First-principles data

| formula | space group | system | functional | remark | result | measured |
|---|---|---|---|---|---|---|
| CuY2Ge6 | Amm2 | uniaxial strain ε = +2% along [010] | r2SCAN | - | longest Ge bond length in the first coordination shell 2.536 Å; avg. transverse strain ε_T -0.426 % | - |
| Sn3TiSSe7 | P3m1 | - | r²SCAN+D3(BJ) | - | E_form -0.7 eV atom⁻¹ | - |
| VRu2O6 | P42/mnm | - | LDA | doubtful: it includes the strain energy of another functional's geometry | E_form -1.9 eV atom⁻¹ | - |
| CuThPO | P4/nmm | biaxially strained by +2% in the (110) plane, cell otherwise fixed | r2SCAN | - | average DOS within approximately ±0.2 eV of the Fermi level 0.034 states/eV per atom; total energy per atom referenced to zero strain 11.55 meV atom⁻¹; direction-averaged in-plane stress σ_ip (positive for tension) 5.882 GPa | - |
| AuNb3 | Pm-3n | under biaxial strain of -2.4% in the (001) plane | SevenNet-l3i5 (machine-learned potential) | - | V/N 18 Å³/atom | unstrained AuNb3 (Pm-3n): volume = 17.66 Å³/atom (diffraction) |
| Ba2Cs2STe2 | C2/m | - | r2SCAN | - | first-shell ⟨d⟩ at the Ba site 2.982 Å | - |
| NiRbO6I | P312 | at a pressure of 3 GPa | LDA | - | electron band mass 1.91 mₑ | - |
| TiPdSi2 | P4/mmm | +1% biaxial strain in the (001) plane | LDA | - | average DOS within approximately ±0.2 eV of the Fermi level 0.461 states/eV per atom; mean magnitude of the group velocity on the Fermi surface 4.272 10⁵ m/s; total energy per atom referenced to zero strain 1.803 meV atom⁻¹; direction-averaged in-plane stress σ_ip (positive for tension) 2.071 GPa | - |
| SnGa2Pd3Sr3 | Imm2 | - | optB88-vdW | - | average DOS within approximately ±0.4 eV of the Fermi level 0.494 states/eV per atom | - |
| SnTiZrS6 | P3m1 | - | B3LYP | - | calculated band gap 1.7 eV | - |
| BiInSe2 | R3m | uniaxial [1-100] strain of +1.5%, laterally clamped | LDA | - | total energy per atom referenced to zero strain 1.160 meV atom⁻¹; stress along the uniaxial loading direction (positive for tension) 0.900 GPa | - |
| rhombohedral MoLu6O12 | - | uniaxial strain ε = -3% along [0001] | r2SCAN | - | avg. transverse strain ε_T 0.790 % | - |
| B2Al3AsSb4 | Cm | - | HSE06 | - | calculated min. direct gap 0.467 eV | - |
| Cs4Au2PBi | Amm2 | - | PET-OMat-S+D3(BJ) (machine-learned potential) | - | V/N 39 Å³/atom | - |
| Ga2Zn6Ag3BO12 | I222 | biaxially strained by +2.25% in the (010) plane, cell otherwise fixed | r2SCAN | - | calculated min. direct gap 0.413 eV | - |
| SnGeSe2 | Pm | -1.5% uniaxial strain along [010] | r²SCAN+rVV10 | - | V/N 26 Å³/atom | - |
| Mo3Ti4 | Cm | under biaxial strain of +2% in the (010) plane | EAM (force field) | - | V/N 17 Å³/atom | - |
| Zn5CoZr | P4/mmm | - | PBEsol+SOC | - | average DOS within approximately ±0.2 eV of the Fermi level 0.686 states/eV per atom | - |
| Zn2Si2P3Sb | C2 | - | HSE06 | - | calculated band gap 1.6 eV | - |
| BiAuOS | Cmme | - | r2SCAN | - | V/N 18 Å³/atom | - |
| Ni7IrGe4 | P-3m1 | - | r²SCAN+rVV10 | - | average DOS within approximately ±0.4 eV of the Fermi level 0.524 states/eV per atom | - |
| GaZn2Pd4Mg | Cmmm | - | PET-OMat-S (machine-learned potential) | - | shear sound speed (polycrystalline) 2.137 km s⁻¹; Debye characteristic temperature from elastic data 290.6 K | - |
| SnMo2ZrSe8 | P2/m | at a pressure of 2 GPa | GFN1-xTB (tight binding) | - | average DOS within approximately ±0.4 eV of the Fermi level 0.532 states/eV per atom | - |
| FeGa6Ge2 | P-62m | on the lattice of FeAl6Ge2 | AM05 | - | average DOS within approximately ±0.2 eV of the Fermi level 0.315 states/eV per atom | - |